Formula  Symmetry  Case  expt.  Functional  Remark  Result
tetragonal Rb₂CaCl₄  I4/mmm  -  -  r²SCAN  -  formation energy from the elements -2.47 eV atom⁻¹
tetragonal InGa₂AlP₄  I-4  -  -  HSE  doubtful: it includes the strain energy of another functional's geometry  formation energy from the elements -0.52 eV atom⁻¹
WInO4  Cmmm  +3% biaxial strain in the (001) plane  -  HSE  -  energy relative to the unstrained structure 22.64 meV atom⁻¹; avg. in-plane stress (+ = tension) 10.01 GPa
orthorhombic tridymite (silicon dioxide)  C222₁  uniaxial strain ε = +1.6% along [100]  unstrained SiO2 (C2221): volume = 15.08 Å³/atom (diffraction)  non-SCC DFTB (tight binding)  -  atomic volume 14.2 Å³ per atom
trigonal Hf₃Pt₂SSe₉  P3m1  uniaxial strain ε = +0.5% along [1-100]  -  rVV10  doubtful: the gap is so narrow that the bands may be crossed or inverted  theoretical Eg^dir 0.815 eV
hexagonal SiSn  P6₃mc  -0.5% biaxial strain parallel to (0001)  -  GFN1-xTB (tight binding)  -  atomic volume 27.4 Å³ per atom
trigonal MgYAu₂Cd₂  P-3m1  +0.5% biaxial strain parallel to (0001)  -  MS-PBEl  -  atomic volume 21.3 Å³ per atom
NaBiTi2O6  R3  on the lattice of NaBiHf2O6  -  PBEsol+DMFT  -  largest screened d-shell local moment in the paramagnetic phase 0.000 μB; largest instantaneous d-shell moment m_inst 1.207 μB
Y2Rh3Cu  R-3m  -  -  MACE-MPA-0 (machine-learned potential)  -  formation energy from the elements -0.64 eV atom⁻¹
Ca3Sb2S4Te2  R-3m  -  -  SCAN+rVV10  -  hole effective mass (harmonic mean over directions) 0.813 m₀
triclinic GaSbSSe₃  P1  -  -  r2SCAN+D3(BJ)-ATM  doubtful  hole effective mass (harmonic mean over directions) 0.525 m₀
orthorhombic HfZrTi₂N₄  Pmm2  -  -  PET-MAD-S 1.6 (machine-learned potential)  -  incompressibility 239 GPa
tetragonal NbWAl  I4mm  -  -  LDA  -  density of states within about 0.2 eV of the Fermi energy 0.494 states/eV per atom; average band velocity magnitude at EF 4.046 10⁵ m/s
rhombohedral Na₂MgHgF₆  R3  -  -  r²SCAN  -  formation energy from the elements -2.80 eV atom⁻¹
rhombohedral BaTa₂As₂O₁₁  R-3m  -1.2% biaxial strain parallel to (11-20)  -  GGA-PBEsol  -  frequency of the lowest Γ-point optical mode (negative values denote imaginary frequencies) -82.26 1/cm; orientationally averaged electronic relative permittivity εr,∞ 3.983; directionally averaged long-wavelength refractive index 1.996
orthorhombic RhAuCuZn  Pmmm  -  -  SevenNet-l3i5 (machine-learned potential)  -  frequency of the lowest Γ-point optical mode (negative values denote imaginary frequencies) 77.13 1/cm
KCP  Cc  -  -  r²SCAN  -  orientationally averaged electronic relative permittivity εr,∞ 2.697; directionally averaged long-wavelength refractive index 1.642
phenacite-type germanium(IV) nitride  -  -  -  MN12-SX  -  theoretical bandgap 3.24 eV
tetragonal BaRaSe₂  P4/mmm  superlattice with a 1 + 1 repeat  -  PBEsol+SOC  -  formation energy from the elements -1.98 eV atom⁻¹
monoclinic Au₃Sn₆BiSb₂  C2/m  uniaxial strain ε = +0.75% along [001]  -  HSE  -  theoretical bandgap 0.00 eV
orthorhombic ScGaAl₂N₄  Cmmm  -  -  LDA  doubtful: it includes the strain energy of another functional's geometry  formation energy from the elements -1.60 eV atom⁻¹
Na4BrCl3  Amm2  -  -  HSE  -  CBM effective mass 0.48 m₀
tetragonal Mg₄Au₃Ga  P4/mmm  -  -  GGA-PBEsol  -  density of states within about 0.2 eV of the Fermi energy 0.294 states/eV per atom
orthorhombic Ca₂MgVO₄  Cmmm  -  -  HISS  not the ground state  highest Γ-point phonon frequency of the simulation cell 592.2 1/cm; maximum atom-resolved spin moment 2.535 μB; ΔE_mix vs. Cmmm Mg₃VO₄ and Cmmm Ca₃VO₄ 104.8 meV atom⁻¹
cubic ScCu₄Ga  F-43m  -  -  r2SCAN+rVV10  -  formation energy from the elements -0.29 eV atom⁻¹
tetragonal AuGa₂AlAs₄  I-42m  -  -  PET-OMAD-S (machine-learned potential)  -  C44 24.06 GPa; Hill-averaged Poisson ratio 0.394; polycrystalline P-wave velocity 3.840 km s⁻¹; aggregate shear-wave velocity VS 1.603 km s⁻¹; elastic Debye temperature θD 190.0 K
pyrargyrite (silver thioantimonite)  -  -  formation enthalpy = -141 kJ/mol (at 298 K, by electromotive force measurements)  PET-OMAD-S (machine-learned potential)  -  formation energy from the elements -0.13 eV atom⁻¹
orthorhombic Co₃MoN₄  Pmn2₁  -  -  GGA-PBEsol  without LO-TO splitting  highest-frequency Γ mode without LO–TO splitting 694 1/cm
rhombohedral V₃Mo₂  R-3m  12 GPa  -  r²SCAN  -  change in cell volume -4.742 %
cubic PtRhAl₂  Fm-3m  -  -  r²SCAN  -  atomic volume 13.8 Å³ per atom
orthorhombic Sr₂CuGa₃  Pmm2  -  -  HSE  -  theoretical bandgap 0.00 eV
monoclinic Li₃PTeSe₃  Cm  -0.75% biaxial strain parallel to (100)  -  r²SCAN  -  low-frequency dielectric constant 8.0